Crystal  Space group  System  measured  Functional  Remark  Result
LaRu2Si2  I4/mmm, no. 139  -  -  r²SCAN  -  density of electronic states g(E) within roughly 0.2 eV on either side of the Fermi level 0.408 states/eV per atom
SiSe2  I-42d  (110) surface, 12.1 Å film  -  r²SCAN  -  ionization potential (IP) 6.47 eV
CoPd  Pmmn, no. 59  -  -  PBEsol  -  atomic volume 12.7 A^3/atom
ScInAlN3  P3m1  neutral Al vacancy, 24-atom cell  -  HSE06  doubtful: the moment doesn't fit the electron count, so bands are partly filled on this k-mesh  theoretical largest energy gap near the Fermi level 1.318 eV; theoretical occupied-unoccupied gap 0.000 eV; total spin magnetic moment of the cell 1.999 Bohr magnetons; largest on-site spin moment 0.439 Bohr magnetons
zinc blende GaP(110) slab  -  7.7-Å-thick slab  surface energy 1.9 J/m² (zinc-blende, (110) face)  PBE  doubtful: it includes the strain energy of another functional's geometry  surface formation energy 0.74 J/m2
NbOSe  P6_3mc, no. 186  two-dimensional (2D) nanosheet, 2 layers thick  -  LDA  -  density of electronic states g(E) within roughly 0.2 eV on either side of the Fermi level 1.188 states/eV per atom
Ta2Mo  Fmmm  (001) surface, 6.8 Å film  -  SCAN  -  theoretical band gap Eg 0.00 eV
Mo3N4Ti  P-6m2, no. 187  point defect V_Ti^{0}, (0001)-oriented, in-plane biaxial strain of +1.5%, supercell size 32 atoms  -  PBE  -  density of electronic states g(E) within roughly 0.4 eV on either side of the Fermi level 0.426 states/eV per atom
PdSSe  P2_1/c, no. 14  point defect V_S^{0}, 24-site supercell, all Δμ = 0 relative to the elemental phases  -  PW91  doubtful: it includes the strain energy of another functional's geometry  energy of formation 1.91 eV
La2ScAlO6  R-3  (11-20) surface, 8.3 Å film  -  PBE  -  theoretical band gap Eg 3.62 eV
CdO8Rh4Zn  F-43m, no. 216  point defect V_Rh^{0}, 28-atom host supercell  -  PBEsol  -  mean outward displacement of first-shell atoms from the defect site 0.202 Å; maximum displacement of a host atom from its unrelaxed position 0.268 Å
CdZn  P-6m2  (11-20) surface, 8.7 Å film  -  PBE  -  surface formation energy 0.42 J/m2
NbWS3Se  Cm  sheet, 1 layer  -  LDA  -  density of electronic states g(E) within roughly 0.2 eV on either side of the Fermi level 0.461 states/eV per atom
HfS6TiZr  R3, no. 146  -  -  LDA  -  hole conductivity effective mass (directional harmonic mean) 0.626 m_e
anatase-type ZrO2  I41/amd  (110) surface, 7.1 Å film  ZrO2 (phase not stated): band gap 5.8 eV (gate oxide)  HSE06@PBE  -  theoretical band gap Eg 5.22 eV
CsGaS2-mC16  C2/c  -  volume 30.83 Å³/atom (diffraction)  r²SCAN  -  atomic volume 31.5 A^3/atom
Pr2TiAlO6  R-3  -  -  PBE  -  K0 153 GPa
rutile TiO2  P42/mnm  neutral Ti vacancy, 24-atom cell, O-rich  -  PBE  -  energy of formation 5.30 eV
NbNi3  Pmmn  -  -  WC  -  density of electronic states g(E) within roughly 0.2 eV on either side of the Fermi level 0.658 states/eV per atom
Pb2TiHfO6  Pmm2  -  -  LDA  -  theoretical largest energy gap near the Fermi level 2.184 eV; theoretical occupied-unoccupied gap 2.184 eV
AlPt(110) slab  P4/mmm, no. 123  18.1-Å-thick slab  -  PBEsol  -  work function 4.86 eV
CuIn3Ni2  Cmmm, no. 65  -  -  PBE  doubtful: the average over energy may be far from the value at the Fermi level itself, and can even change the other way  density of electronic states g(E) within roughly 0.4 eV on either side of the Fermi level 0.467 states/eV per atom
ordered Bi2Te0.5S2.5  -  two-dimensional (2D) nanosheet  -  PBE  -  formation energy per atom -0.29 eV/atom
Ga2In2S3Se  P3m1, no. 156  point defect Hg_In (next to 1 In and 3 Se), biaxial ε∥ = +1.5% on (0001), doping level 1/8  -  PBE+D3(BJ)  doubtful  total spin magnetic moment of the cell 0.295 Bohr magnetons; largest on-site spin moment 0.013 Bohr magnetons
MnNiP(010) slab  Pnma, no. 62  6.9-Å-thick slab  -  LDA  -  work function 4.91 eV
Co4NbTi  F-43m, no. 216  point defect Ti_Nb^{0}, 24-site supercell, all Δμ = 0 relative to the elemental phases  -  PBEsol  -  energy of formation -0.42 eV
ordered Sn0.5Ge0.5S2  -  two-dimensional (2D) nanosheet  -  PBE+D3(BJ)  -  ionization potential (IP) 6.47 eV
MoP(10-10) slab  P6_3/mmc, no. 194  11.0-Å-thick slab  -  LDA  -  work function 4.99 eV
CrF2(001) slab  P2_1/c, no. 14  4.7-Å-thick slab  -  CHGNet 0.3.0 (machine-learned potential)  -  surface formation energy 0.49 J/m2
ordered Zr0.8Ti0.2C  C2/m, no. 12  -  -  PBE  -  density of electronic states g(E) within roughly 0.2 eV on either side of the Fermi level 0.155 states/eV per atom
O3SnZn  C2/m, no. 12  -  -  PBE  -  atomic volume 14.2 A^3/atom
SSeW  -  two-dimensional (2D) nanosheet  -  PBE0@PBE  doubtful  EA 3.31 eV